First-principles data

orthorhombic O6 Pb1 Sr1 Ti2 in Amm2, orthorhombic was studied in r²SCAN, where its G equals 65 GPa and its modulus of elasticity equals 163 GPa. Within r²SCAN, monoclinic Al18 Co5 Ni3 in Cm, monoclinic is found to have a mean interband contribution to Im ε between 800 and 2500 nm of 21.6, a ⟨σ_abs⟩/V over the 700–1350 nm band for a small sphere in H₂O of 5.15 μm² per μm³ and a ⟨σ_abs⟩/V over the 400–700 nm band for a small sphere in H₂O of 10.1 μm² per μm³. The (101) surface plane of tetragonal Ru1 Zr3 in I-42m, tetragonal was studied in r²SCAN, where its surface energy equals 1.75 J m⁻². monoclinic ZrO2 in P21/c was studied in r²SCAN, where its average volume per atom equals 11.8 Å^3/atom. In the lab, ZrO2 (P21/c) shows a volume of 11.88 Å³/atom (diffraction). NdAu6Si2 in P4/mmm was studied in r²SCAN (remark: 4f moments left out), where its net magnetic moment μ equals 0.00 μ_B/atom. AgIn3As2Te2 in Fmm2 was studied in r²SCANh, where its heat of formation equals -0.37 eV per atom. Within r²SCAN+rVV10, monoclinic Ge1 Ni1 Sb1 in P2_1/c, monoclinic is found to have a theoretical density of 7.88 g/cm3, a decomposition energy (negative if stable) of 43 meV atom⁻¹, an E_coh of 4.08 eV per atom and a DOS at EF of 0.17 per eV per atom. Within r²SCAN, triclinic Bi4 Nb2 O11 in P-1, triclinic is found to have a heat of formation of -2.01 eV per atom. orthorhombic Ag2 Ba1 S4 Sn1 in I222, orthorhombic was studied in HSE06, where its p-type Fermi surface complexity factor calculated with the HSE06 hybrid functional equals 1.0, its minimum effective mass of holes over all directions at the HSE06 level equals 0.37 m_e, its largest principal hole effective mass (HSE06) equals 0.79 m_e, its minimum same-k energy spacing between the topmost valence band and the next near the valence band maximum in HSE06 equals 1.76 eV, its assured hole Fermi surface complexity factor (HSE06) equals 1.0 and its assured hole density-of-states effective mass (HSE06) equals 0.48 m_e. Within Boltzmann equation in the hybrid HSE06, defect zinc-blende Si3P4 is found to have a relative coherence contribution to the lattice thermal conductivity at 300 K (BTE, HSE06) of 0.47 %, a lattice thermal conductivity anisotropy ratio κ_max/κ_min at 300 K (BTE, HSE06) of 1.00, a phonon thermal conductivity κph in the direction where it is lowest, from the Boltzmann equation with HSE06 at 300 K of 38.56 W/m·K, a mean ratio of phonon linewidth to phonon frequency at 300 K from the Boltzmann equation with HSE06 force constants of 0.35 % and an average lattice thermal conductivity at 300 K (HSE06) of 38.56 W/m·K. Within r²SCAN, orthopyroxene LiScGe2O6 is found to have an average volume per atom of 11.8 Å^3/atom. Fe6CoSi in R-3m was studied in r²SCAN, where its theoretical density equals 7.66 g/cm3, its decomposition energy (negative if stable) equals 15 meV atom⁻¹, its E_coh equals 4.84 eV per atom and its DOS at EF equals 0.57 per eV per atom. Ag2HgSiS4 in I-42m was studied in r²SCAN, where its heat of formation equals -0.41 eV per atom. orthorhombic La1 Ni1 Si2 in Cmcm, orthorhombic was studied in PBEsol, where its average volume per atom equals 17.5 Å^3/atom. monoclinic Mg2 Ni1 O8 Ta2 in C2/c, monoclinic was studied in r²SCAN+U, with HSE06's ε∞, where its low-frequency dielectric constant equals 13.4. LiNbO3-type ZnTiO3 in R3c was studied in r²SCAN, where its average volume per atom equals 10.3 Å^3/atom. Mg4NiIn in Immm was studied in r²SCAN, where its theoretical density equals 3.72 g/cm3, its decomposition energy (negative if stable) equals -4 meV atom⁻¹, its E_coh equals 2.45 eV per atom and its DOS at EF equals 0.29 per eV per atom. rhombohedral indium(I) sulfide (In2S) in R-3m, rhombohedral was studied in linear response in r²SCAN, where its λep equals 0.96. Within TASK, β-Li2TiO3 in C2/c is found to have a computed TASK band gap indirectness (E_dir − Eg) of 0.18 eV. Fe3Ni5 in Cmmm was studied in r²SCAN, where its computed band-gap energy equals 0.00 eV. orthorhombic Nb5 Sn1 in Cmmm, orthorhombic was studied in Eliashberg theory (on r²SCAN's linear response, with PBEsol's spin-orbit correction), where its ξ0 (clean limit, r2SCAN + any SOC correction) equals 61 nm, its λ⟨ω²⟩ (r2SCAN, with any SOC correction) equals 229 meV² and its r2SCAN logarithmically averaged phonon energy ħω_log, with the spin-orbit coupling correction if any equals 15.5 meV. The (111) surface plane of cubic Hf1 O8 Sr6 in Fm-3m, cubic was studied in r²SCAN, where its surface energy equals 1.25 J m⁻². PbTa3S6 in P63/mcm was studied in r²SCAN, from the Fermi surface, where its mean plasma frequency equals 2.28 eV. monoclinic F1 Li4 O4 V1 in Cc, monoclinic was studied in r²SCAN, where its average volume per atom equals 11.1 Å^3/atom. Within r²SCAN, cubic Fe3 Ir1 in Fm-3m, cubic is found to have a theoretical density of 11.76 g/cm3, a decomposition energy (negative if stable) of 7 meV atom⁻¹, an E_coh of 5.43 eV per atom and a DOS at EF of 0.28 per eV per atom. The (001) surface plane of monoclinic Nb2 Se1 in C2/m, monoclinic was studied in r²SCAN, where its work function φ equals 3.60 eV. Within HSE06, monoclinic Be2 Mg1 Se3 in Cc, monoclinic is found to have a computed band-gap energy of 3.53 eV. Within r²SCAN, the (332) surface plane of tetragonal Co1 Nb2 in I4/mcm, tetragonal (NM calculation) is found to have a surface energy of 2.66 J m⁻². tetragonal N5 Ta4 in I4/m, tetragonal was studied in r²SCAN, where its optical transmission window width above the lowest-energy plasmon equals 0.00 eV, its width of the hyperbolic energy window equals 0.81 eV, its L* value equals 85.2, its CIELAB b* equals 8, its minimum plasma frequency over polarization directions equals 2.96 eV and its second-highest principal plasma energy divided by the highest equals 0.36. The (0001) surface of La2Co2Br in P-6m2 was studied in r²SCAN, where its work function φ equals 3.46 eV. Within r²SCAN+U, MgMnGe2O6 in R3 is found to have a compression modulus of 185 GPa. tetragonal Cd2 Mg1 S4 Zn1 in I-4, tetragonal was studied in r²SCAN+rVV10, where its BTE-calculated LTC along the a axis at 300 K using r2SCAN equals 8.24 W/m·K, its b-axis lattice thermal conductivity at 300 K from the Boltzmann transport equation with r2SCAN equals 8.24 W/m·K, its c-axis phonon thermal conductivity κph at T = 300 K (Boltzmann transport equation, r²SCAN meta-GGA) equals 7.70 W/m·K, its phonon mean free path at 50% cumulative lattice thermal conductivity at 300 K (BTE, r2SCAN) equals 197.0 nm, its lattice contribution to the thermal conductivity at 300 K (directional average, single isotope per element, r2SCAN + BTE) equals 8.26 W/m·K and its four-phonon scattering fraction for heat-carrying modes at 300 K from the Boltzmann transport equation with r2SCAN equals 16.8 %.